DFT results

SrBiO3 (P21/c), +1.5% biaxial strain in the (001) plane; HSE06@PBE; computed bandgap: 1.07 eV
B2 MoW, -0.75% biaxial strain in the (001) plane; GGA-PBE; computed bandgap: 0.00 eV
Ga<sub>3</sub>InTe<sub>4</sub> (P3m1), +2% uniaxial strain along [1-100], other dimensions held; PBE+D3(BJ) (remark: doubtful: the gap is so narrow that the bands may be crossed or inverted); computed bandgap: 0.07 eV
Al<sub>2</sub>MgS<sub>4</sub> (Fd-3m), +1% biaxial strain in the (001) plane; GGA-PBE; computed bandgap: 2.44 eV; vs expt.: unstrained Al2MgS4 (Pnma): band gap 4.33 eV (single crystal, 13 K, optical absorption)
LiInOTe (Pmm2), -2.25% biaxial strain in the (001) plane; GGA-PBEsol; computed bandgap: 0.00 eV
HfSeTe, ultrathin sheet, +2.4% biaxial strain in its plane; GGA-PBE; computed bandgap: 0.18 eV
VTaO<sub>4</sub> (P-42<sub>1</sub>m), spins ferromagnetic; LDA; computed bandgap: 0.00 eV
MoWS<sub>4</sub> (Pmma); HSE06@PBE; computed bandgap: 1.40 eV; vs expt.: MoWS4 (alloy, P63/mmc): band gap 1.4 eV (photoluminescence at ambient conditions)
Co<sub>3</sub>Mn (P4/mmm), +1% biaxial strain in the (001) plane; GGA-PBE; computed bandgap: 0.00 eV
Cd3S2Se (P3m1); r²SCAN; computed bandgap: 1.08 eV
cubic perovskite HfPbO<sub>3</sub>; GGA-PBEsol; computed bandgap: 2.40 eV; vs expt.: HfPbO3 (perovskite, Pbam): band gap 3.4 eV (optical measurement)
B2 AuY (Pm-3m); SCAN; computed bandgap: 0.00 eV
Ca<sub>2</sub>Ge (P6<sub>3</sub>/mmc), at 2 GPa; GGA-PBEsol; computed bandgap: 0.00 eV
cobalt pentlandite (Co<sub>9</sub>S<sub>8</sub>), +2% biaxial strain in the (001) plane, other dimensions held; WC; computed bandgap: 0.00 eV; vs expt.: unstrained Co9S8 (Fm-3m): band gap 0 eV (metallic, no gap)
WC-type VN; r2SCAN+rVV10; computed bandgap: 0.00 eV; vs expt.: VN (NaCl type, Fm-3m): band gap 0 eV (a metal, no gap)
willemite-II Si<sub>3</sub>N<sub>4</sub> (I-43d); HSEsol; computed bandgap: 5.33 eV; vs expt.: Si3N4 (amorphous): band gap 5.0 eV (stoichiometric)
Ti<sub>2</sub>SrPbO<sub>6</sub> (Amm2); GW (G₀W₀@PBE); computed bandgap: 3.92 eV; vs expt.: Pb0.5Sr0.5TiO3 (alloy): optical gap 3.55 eV (film)
InSc<sub>2</sub>Y<sub>2</sub>N<sub>5</sub> (I4/mmm), -2.4% biaxial strain in the (001) plane; rSCAN; computed bandgap: 0.56 eV
TiZnCO (R3m); HSE; computed bandgap: 0.91 eV
Ga<sub>2</sub>InScO<sub>6</sub> (R3); GGA-PBEsol; computed bandgap: 2.76 eV
rutile-type CaBr<sub>2</sub>; GGA-PBEsol; computed bandgap: 4.35 eV
MoMg<sub>2</sub>N<sub>2</sub>Br (P-6m2); GGA-PBEsol; computed bandgap: 0.00 eV
orthorhombic AuTe2Cl (Cmcm); WC; computed bandgap: 0.00 eV
Pt<sub>2</sub>ZnCdF<sub>12</sub> (P-1), -1.5% biaxial strain in the (001) plane; HSE06@PBE; computed bandgap: 4.09 eV
ZrNF (F-43m), +1% uniaxial strain along [001]; GGA-PBE; computed bandgap: 3.15 eV
SnZrS2Te2 (P-6m2); HSE; computed bandgap: 0.00 eV
CuLaOSe (P4/nmm), -2% uniaxial strain along [100]; HSE; computed bandgap: 2.63 eV; vs expt.: unstrained CuLaOSe (P4/nmm): band gap 2.8 eV (powder, diffuse reflectance absorption edge)
InZnNiSb (P3m1), +1.5% biaxial strain in the (0001) plane, other dimensions held; GGA-PBEsol; computed bandgap: 0.00 eV
Ga2AlBAs4 (Pm); HSE06@PBE; computed bandgap: 1.15 eV
CuPt-ordered GaAlAs2 (R3m); GW (G₀W₀@PBE); computed bandgap: 1.72 eV
TaTiN<sub>2</sub> (P-6m2), at 2 GPa; r²SCAN; computed bandgap: 0.00 eV
Ge<sub>2</sub>Si (C2/m), -0.5% biaxial strain in the (001) plane; GGA-PBEsol; computed bandgap: 0.41 eV